When In4Al2P3Sb3 (space group P3m1) (-1.6% uniaxial strain along [11-20]) is calculated with r2SCAN meta-GGA, the atomic volume is 28.2 Å3/atom.

We ran r2SCAN meta-GGA on MgCdHg2Se4 (space group I-42m, no. 121) (+0.8% uniaxial strain along [100]) and found that its atomic volume is 28.5 Å3/atom.

When Ca2Y2AgAuTe6 (space group Amm2, no. 38) is calculated with PET-OMat-S+D3(BJ) (machine-learned potential), the atomic volume is 28.0 Å3/atom.

We ran PET-OMat-S (machine-learned potential) on LaY2Si6 (space group R-3m, no. 166) and found that its atomic volume is 20.0 Å3/atom.

We ran DFT (PBEsol) on HgZn3Te4 (space group Amm2, no. 38) and found that its atomic volume is 29.5 Å3/atom.

We ran EAM (force field) on MgTaPt2 (space group Pmm2) (remark: doubtful) and found that its atomic volume is 17.3 Å3/atom.

We ran mBEEF on tricopper silicide (Cu3Si) (space group Pm-3m, no. 221) and found that its atomic volume is 11.5 Å3/atom.

When Mg2CdSe3 (space group Cc, no. 9) is calculated with optPBE-vdW, the atomic volume is 27.9 Å3/atom.

When CsZnBiBr6 (space group P312, no. 149) is calculated with DFT-LDA, the atomic volume is 36.3 Å3/atom.

We ran HSE06 hybrid DFT on thortveitite-type Sc2Ge2O7 (space group C2/m) (+0.75% biaxial strain in the (100) plane) and found that its atomic volume is 12.5 Å3/atom.

When delafossite AgAlO2 (space group R-3m) is calculated with vdW-DF2, the atomic volume is 12.3 Å3/atom. When AgAlO2 (P63/mmc) is measured, the volume is 11.09 Å³/atom (diffraction).

We ran optPBE-vdW on PtSSe (space group C2/m) and found that its atomic volume is 22.5 Å3/atom.

We ran HSE06 hybrid DFT on YRhCoP2 (space group I-4m2, no. 119) (remark: not the ground state) and found that its atomic volume is 14.9 Å3/atom.

When PtAgCuAl3 (space group Pmm2, no. 25) is calculated with HISS, the atomic volume is 17.3 Å3/atom.

We ran r2SCAN+SOC on Cd2Zn3Te5 (space group I-4m2, no. 119) and found that its atomic volume is 31.2 Å3/atom.

We ran r2SCAN+D3(BJ)-ATM on Sr3CaBr8 (space group I4/mmm, no. 139) and found that its atomic volume is 32.4 Å3/atom.